DFT results

1. HfAs (space group P63/mmc): r2SCAN mean atomic volume 20.2 Å³/atom
2. Ba2NCl (space group R-3m): r2SCAN+rVV10 ΔH_f -1.66 eV atom⁻¹
3. Ti2CN (space group Pmmn): r2SCAN mass density 5.13 g cm⁻³, energy relative to the most stable decomposition products -1 meV atom⁻¹, electronic DOS g(E_F) 0.29 per eV per atom
4. ThCuSbO (space group P4/nmm): r2SCAN ΔH_f -1.90 eV atom⁻¹
5. BaMgH4 (space group Cmcm): HSE06 computed VBM–CBM gap 3.24 eV
6. BaSb2Te (space group P4/mmm), wavelength: 633, thickness: 10: PBEsol, from the optical spectrum intraband plasma frequency 6.64 eV
7. NaAu(IO3)4 (space group P1): HSE06 computed VBM–CBM gap 3.60 eV; vs observed: band gap = 2.6 eV
8. LaF3 (lanthanum trifluoride) (space group Pmmn): r2SCAN mass density 6.42 g cm⁻³, crystal binding energy relative to isolated atoms 6.06 eV atom⁻¹; vs observed: LaF3 (P-3c1): density = 5.936 g/cm³, cohesive energy = 6.13 eV per atom (heats of formation)
9. LiTl2LaCl6 (space group Fm-3m): r2SCAN+rVV10 (remark: without LO-TO splitting) maximum zone-center phonon frequency (no LO-TO splitting) 304 1/cm
10. Ba2UO2Br2F4 (space group I4/mmm): HSE06 computed direct gap E_g^dir 3.79 eV
11. Au3Cd (space group I4/mmm): r2SCAN flat-surface solar absorptance 18 %, −Re(ε)/Im(ε) at a wavelength of 250 nm 0.14, R at 250 nm 31 %, luminous transmittance in daylight (10 nm film) 45 %, polarised reflectance contrast ΔR at 250 nm 1 points
12. CsKI2F4 (space group C2/m): r2SCAN+rVV10 V_zz(I) 205.19 10²¹ V/m², field-gradient asymmetry (V_xx − V_yy)/V_zz at the I nucleus 0.01, highest ¹²⁷I NQR frequency 1024.0 MHz
13. Y2PtAg (space group Pmc21): r2SCAN mean atomic volume 23.2 Å³/atom
14. Rb2Au3Sb (space group R3m): PBE computed direct gap E_g^dir 0.85 eV
15. Li2Rh4Bi3 (space group P63/mcm): r2SCAN+rVV10 ΔH_f -0.19 eV atom⁻¹
16. CuAuCl4 (space group C2/c): HSE06 computed direct gap E_g^dir 1.11 eV